Simulation summary

Within PBE, a 2D slab of In2STe is found to have a theoretical energy gap of 1.81 eV.
A 2D slab of S3SeSn4 (Pm, No. 6) (2 layers thick) was studied in LDA, where its theoretical energy gap equals 0.64 eV. As measured, SnS0.75Se0.25 (alloy, orthorhombic, Pnma) has a smallest direct gap of 1.2 eV (film, UV-Vis transmission).